Simulation summary

[DFT-PBEsol] Bi2SnZn in Fm-3m: volume per atom = 26.2 A^3/atom
[r2SCAN+D3(BJ)] InGeTe3 in R-3, -3% biaxial strain in the (0001) plane: volume per atom = 30.5 A^3/atom
[SCAN+rVV10] HfFeSb in P63mc (remark: doubtful): volume per atom = 17.6 A^3/atom
[r2SCAN+D3(BJ)] C14H14Cl2N2OZn in P-1 (remark: doubtful: the cell isn't fully relaxed): volume per atom = 10.6 A^3/atom; vs expt.: volume = 11.29 Å³/atom (293 K, diffraction)
[DFT (r2SCAN)] Pd4TaV3 in Fmm2: volume per atom = 14.8 A^3/atom
[DFT-PBEsol] Ca3PbS4 in Cmmm: volume per atom = 23.3 A^3/atom
[non-SCC DFTB (tight binding)] quartz (O2Si) in P3_121: volume per atom = 12.3 A^3/atom; vs expt.: volume = 12.58 Å³/atom (diffraction)
[CHGNet 0.3.0+D3(BJ) (machine-learned potential)] C8H5ClN4 in P-1, -0.5% biaxial strain in the (001) plane: volume per atom = 11.0 A^3/atom; vs expt.: unstrained C8H5ClN4 (P-1): volume = 11.48 Å³/atom (187 K, diffraction)
[r2SCAN+D3(BJ)] Sn4H6Cl10Ge4 in P-1: volume per atom = 24.6 A^3/atom
[MACE-MPA-0 (machine-learned potential)] Al3CN2Ti9 in P-3m1: volume per atom = 14.2 A^3/atom
[r2SCAN+rVV10] SiH4 in I-43m: volume per atom = 12.8 A^3/atom
[DFT-PBEsol] In4SSe in R-3m: volume per atom = 25.4 A^3/atom
[DFT-PBEsol] Co2IrNi2Si10 in R3m, pressurized to 3 GPa: volume per atom = 13.0 A^3/atom
[DFT-PBEsol] Ge3Os4Si3 in C222: volume per atom = 14.6 A^3/atom
[DFT-PBEsol] Cd3MgS3Te in P3m1: volume per atom = 26.5 A^3/atom
[hybrid DFT (HSE06)] AsK2PPb2 in R3m: volume per atom = 32.7 A^3/atom
[DFT (r2SCAN)] B2 AlIr in Pm-3m, ε_[110] = +1%, uniaxial: volume per atom = 13.5 A^3/atom
[PET-MAD-S 1.6 (machine-learned potential)] ZrSc2Ti3Sn3 in Amm2 (remark: doubtful: it relaxed to a cell whose proportions differ from the given one's by over 8%): volume per atom = 21.4 A^3/atom
[PET-MAD-S 1.6 (machine-learned potential)] Ca2O7Ta2 in Fd-3m, ε_[111] = +1.6%, uniaxial: volume per atom = 13.0 A^3/atom; vs expt.: unstrained Ca2O7Ta2 (Fd-3m): volume = 12.67 Å³/atom (diffraction)
[HSE06+D3(BJ)] C16H22O8 in P-1: volume per atom = 9.2 A^3/atom; vs expt.: volume = 9.77 Å³/atom (293 K, diffraction)
[PET-OMat-S+D3(BJ) (machine-learned potential)] HfS3Se5Zr3 in Cm, pressurized to 8 GPa: volume per atom = 20.4 A^3/atom
[PET-MAD-S 1.6+D3(BJ) (machine-learned potential)] AtHfN in Pmmn: volume per atom = 24.5 A^3/atom
[DFT (LDA)] CoSb2U in P4/nmm (remark: not the ground state; doubtful): volume per atom = 19.7 A^3/atom
[DFT-PBEsol] CSi5 in P2/m, biaxially strained by -1.5% in the (001) plane: volume per atom = 15.9 A^3/atom